compound  space group  system  theory  result  measured
Cd$_2$HgZnS$_4$  Amm2  -  HSE06 hybrid DFT  calculated lowest direct band-gap energy E$_{dir}$ 1.723 eV; hole effective mass (harmonic mean over directions) 0.381 m_0  -
Zn5S4Te  R3m  at 1.5 GPa  HSE06 hybrid DFT  calculated lowest direct band-gap energy E$_{dir}$ 1.189 eV  -
LiLaRhSb  F$\bar{4}$3m  -  DFT-LDA  calculated lowest direct band-gap energy E$_{dir}$ 1.034 eV  -
YGaAlN$_3$  P6$_3$mc  -  HSE06 hybrid DFT  calculated lowest direct band-gap energy E$_{dir}$ 3.327 eV  -
MgCdZnS3  R3m  +1% uniaxial strain along [11-20]  HSE06 hybrid DFT  calculated lowest direct band-gap energy E$_{dir}$ 2.858 eV  -
BN  Fmm2  -  r2SCAN+rVV10  calculated lowest direct band-gap energy E$_{dir}$ 5.130 eV  BN (hexagonal layered, P63/mmc): smallest direct gap 6.36 eV (film, 300 K, photocurrent excitation spectroscopy)
Li2CaZnSb2  P-4m2  -  DFT (PBEsol)  calculated lowest direct band-gap energy E$_{dir}$ 0.622 eV  -
Mg$_2$HfO$_4$  Fd$\bar{3}$m  -  DFT (PBEsol)  calculated lowest direct band-gap energy E$_{dir}$ 4.558 eV  -
AgZnSO$_4$F  C2/c  -  CAM-B3LYP  calculated lowest direct band-gap energy E$_{dir}$ 7.817 eV; G$_H$ 22.02 GPa; VRH Young's modulus 60.20 GPa; Poisson's ratio (Hill) 0.367; longitudinal wave speed c$_L$ in a polycrystal 4.651 km/s; speed of sound (shear waves, polycrystal) 2.133 km/s  -
GaAlAsSb  Pmc2$_1$  +1% biaxial strain in the (100) plane  HSE06 hybrid DFT  calculated lowest direct band-gap energy E$_{dir}$ 0.798 eV; strain energy 2.219 meV atom⁻¹; average in-plane stress (tensile positive) 1.357 GPa  -
Sr$_3$PBr$_3$  Pm$\bar{3}$m  -  HSE06 hybrid DFT  calculated lowest direct band-gap energy E$_{dir}$ 2.321 eV  -
Sr$_2$CdO$_3$  Imm2  +2.4% biaxial strain in the (001) plane  DSH  calculated lowest direct band-gap energy E$_{dir}$ 4.085 eV  -
RbLiO  F$\bar{4}$3m  -  DFT (PBEsol)  calculated lowest direct band-gap energy E$_{dir}$ 2.371 eV  -
AlIn$_3$P$_3$Sb  Pm  +2.4% uniaxial strain along [100], other dimensions held  HSE06 hybrid DFT  calculated lowest direct band-gap energy E$_{dir}$ 0.730 eV; strain energy 4.444 meV atom⁻¹; uniaxial tensile stress (negative in compression) 2.257 GPa  -
In3GaSe3S  R3m  -  HSE06+D3(BJ)  calculated lowest direct band-gap energy E$_{dir}$ 1.249 eV  -
YHBr$_2$  P6$_3$/mmc  -  GW (G₀W₀@HSE06)  calculated lowest direct band-gap energy E$_{dir}$ 5.740 eV  -
Sr4N2ClI  R-3m  on the lattice of Ca4N2ClI  HSE06 hybrid DFT  calculated lowest direct band-gap energy E$_{dir}$ 2.517 eV  -
wurtzite-derived Mg$_2$SbN$_3$  -  -2.4% uniaxial strain along [001], other dimensions held  r2SCANh  calculated lowest direct band-gap energy E$_{dir}$ 2.692 eV  -
SnCl$_4$  I$\bar{4}$2m  -  PBEsol0  calculated lowest direct band-gap energy E$_{dir}$ 5.723 eV  -
KMgCuS2  P2/c  at 3 GPa  mBEEF  calculated lowest direct band-gap energy E$_{dir}$ 2.593 eV  -
PbLaZnNbO$_6$  R3  -  HSE06 hybrid DFT  calculated lowest direct band-gap energy E$_{dir}$ 4.494 eV; hole effective mass (harmonic mean over directions) 1.880 m_0; G$_H$ 44.96 GPa; VRH Young's modulus 118.1 GPa; Poisson's ratio (Hill) 0.314; longitudinal wave speed c$_L$ in a polycrystal 4.675 km/s  -
CsKCaH4  I4mm  -  HSE06 hybrid DFT  calculated lowest direct band-gap energy E$_{dir}$ 4.210 eV  -
MgBi$_2$O$_6$  P4$_2$/mnm  +1% uniaxial strain along [001]  HSE06 hybrid DFT  calculated lowest direct band-gap energy E$_{dir}$ 0.973 eV  unstrained MgBi2O6 (P42/mnm): band gap 1.8 eV (powder, optical band gap)
cubic diamond (C)  -  +2.4% uniaxial strain along [111], other dimensions held  DFT (PBEsol)  calculated lowest direct band-gap energy E$_{dir}$ 5.008 eV  unstrained C (Fd-3m): smallest direct gap 7.3 eV (ultraviolet reflectance with Kramers-Kronig analysis)
InAl$_2$As$_3$  Imm2  -  HSE06 hybrid DFT  calculated lowest direct band-gap energy E$_{dir}$ 1.919 eV  -
InGa$_2$AlSb$_4$  Amm2  -  HSE06 hybrid DFT  calculated lowest direct band-gap energy E$_{dir}$ 0.739 eV; hole effective mass (harmonic mean over directions) 0.106 m_0  -
Cd$_3$PClI$_2$  Pm  -  HSE06 hybrid DFT  calculated lowest direct band-gap energy E$_{dir}$ 2.044 eV  -
Ga2AlB2P5  R3m  -  r2SCAN0+SOC  calculated lowest direct band-gap energy E$_{dir}$ 2.459 eV  -
ZrSi$_5$N$_8$  R$\bar{3}$m  -  HSE06 hybrid DFT  calculated lowest direct band-gap energy E$_{dir}$ 2.934 eV  -
CdAg$_2$TiS$_4$  I$\bar{4}$  -  r2SCAN+rVV10  calculated lowest direct band-gap energy E$_{dir}$ 1.756 eV  -
MgGeSe2  R-3m  -  HSE06 hybrid DFT  calculated lowest direct band-gap energy E$_{dir}$ 1.544 eV  -
AlB$_4$N$_5$  I$\bar{4}$m2  +2% uniaxial strain along [110]  DFT (PBEsol)  calculated lowest direct band-gap energy E$_{dir}$ 3.433 eV  -